Formula & Space group & Case & Method & Remark & Result & experimental value \\
\hline
Sn3Ge3Si2 & R3m & - & PET-OMAD-S (machine-learned potential) & - & bulk modulus 55 GPa & - \\
Mo4AlC2As & P-6m2 & on the lattice of Nb4AlC2As & HISS+SOC & - & density of states within about 0.2 eV of the Fermi level 0.523 states/eV per atom & - \\
GaNbO4 & F-43m & - & DFT (PBEsol) & - & volume 25.0 Å³ per atom & GaNbO4 (C2): volume 12.59 Å³/atom (diffraction) \\
Al4N3P & Cm & strained +0.75% in shear between [010] and [100] & hybrid DFT (HSE06) & - & mean distance to the nearest neighbour 1.955 Å; shortest distance from P to its first shell of neighbours 2.188 Å; longest distance from P to its first shell of neighbours 2.230 Å & - \\
Si6GeC5 & P31m & +3% shear strain between [1-100] and [0001] & DFT (r2SCAN) & - & calculated band gap 1.80 eV & - \\
MgZn3Se2Te2 & P3m1 & - & DFT-LDA & - & calculated smallest direct gap 0.332 eV & - \\
SrV2O6 & C2/m & - & PBEsol+U & - & calculated smallest direct gap 3.199 eV & - \\
VIrGa & P-62m & - & optB86b-vdW+SOC & - & density of states within about 0.2 eV of the Fermi level 0.556 states/eV per atom & - \\
Ag2Au2SeS & Pm & - & PET-OMat-S+D3(BJ) (machine-learned potential) & doubtful: it relaxed to a cell whose proportions differ from the given one's by over 8% & highest zone-centre vibration of the computed cell 310.6 cm⁻¹; energy of mixing from AgAuS and AgAuSe in the P21/m structure 5.390 meV/atom & - \\
Ti3Ru & Immm & - & DFT (r2SCAN) & - & volume 15.7 Å³ per atom & - \\
W2PtIr & Amm2 & - & DFT-LDA & - & density of states within about 0.2 eV of the Fermi level 0.756 states/eV per atom & - \\
BaAl2ZrO6 & P-3m1 & - & MACE-MPA-0 (machine-learned potential) & - & formation energy -2.93 eV per atom & - \\